Calculated properties

We ran PET-MAD-S 1.6 (machine-learned potential) on Ti4Al3 [P63/m] and found that its bulk modulus is 98 GPa.
We ran DFT (PBEsol) on BaIn₂Te₄ [P4/nbm, No. 125] (remark: doubtful) and found that its me* is 0.24 m₀.
When a neutral vacant vanadium site (site 3 of 4) in V₁₅Ru [Pm3̄m, No. 221] (32-atom host supercell) is calculated with HSE06 hybrid DFT, the mean density of states in a window of roughly ±0.4 eV centred on EF is 1.034 states/eV per atom.
We ran PET-OMat-S (machine-learned potential) on Cs₄RbCuSb₂ [R3̄m, No. 166] and found that its elastic modulus C44 is 1.48 GPa, its ν (Hill average) is 0.376, its polycrystalline longitudinal sound velocity is 1.978 km s⁻¹, its transverse wave speed cT in a polycrystalline solid is 0.881 km s⁻¹ and its Debye characteristic temperature from elastic data is 82.86 K.
We ran PBEsol+DMFT on LuMn₆Sn₆ [P6/mmm, No. 191] and found that its maximum dynamically screened moment of a d shell in the paramagnetic state is 3.102 μ_B and its largest unscreened (instantaneous) d-shell local moment is 3.364 μ_B.
When TiPtAu(110) surface [I4mm, No. 107] (9.4 Å thick film) is calculated with HSE06 hybrid DFT, the calculated Eg is 0.0 eV.
When Fr2TeS2 [Cmc21] is calculated with DFT (PBEsol) (remark: doubtful), the hole effective mass mh* harmonically averaged over directions is 2.104 m₀.
We ran vdW-DF on La₄Y₄Sc [I4/mmm, No. 139] and found that its atomic volume is 35 Å3/atom.
We ran DFT (PBEsol) on MoPd₂Si₃ [Pmc2₁, No. 26] and found that its ΔHf is -0.6 eV atom⁻¹.
We ran HSE12s on substitutional Ru on the Rh site in Nb₂Mn₃Rh [P6₃/mmc, No. 194] (1 out of 6) (remark: doubtful: it relaxed to a cell whose proportions differ from the given one's by over 8%) and found that its mean density of states in a window of roughly ±0.4 eV centred on EF is 0.570 states/eV per atom.
When Cu2GeO3 [Cc] is calculated with DFT (PBEsol), the ΔHf is -0.9 eV atom⁻¹.
We ran DFT (PBEsol) on TiPo(101̄0) surface [P6₃/mmc, No. 194] (12.9 Å thick film) and found that its work function is 3.9 eV.
We ran r2SCAN meta-GGA on A15 Nb₃Te and found that its unit cell dimension a is 5.270 Å. Measurements on it find a = 5.261 Å.
When Pd₅Zn₄Al(110) surface [P4/mmm, No. 123] (8.8 Å thick film) is calculated with optB88-vdW (remark: doubtful: it includes the strain energy of another functional's geometry), the surface energy σ is 1.4 J/m^2.
We ran r2SCAN meta-GGA on substitutional Mg on the Pt site in L1₂-ordered Pt₃Ag (1 out of 24) and found that its unit cell dimension a is 3.970 Å, its mean distance between the dopant and its 12 nearest neighbours is 2.794 Å and its per-atom volume change ΔV/V0 is 0.167 %.
We ran rev-vdW-DF2 on substitutional Nb on the Hf site in Hf₂Zr₃Sb₃ [P6₃/mcm, No. 193] (1 out of 8) and found that its mean density of states in a window of roughly ±0.4 eV centred on EF is 0.835 states/eV per atom.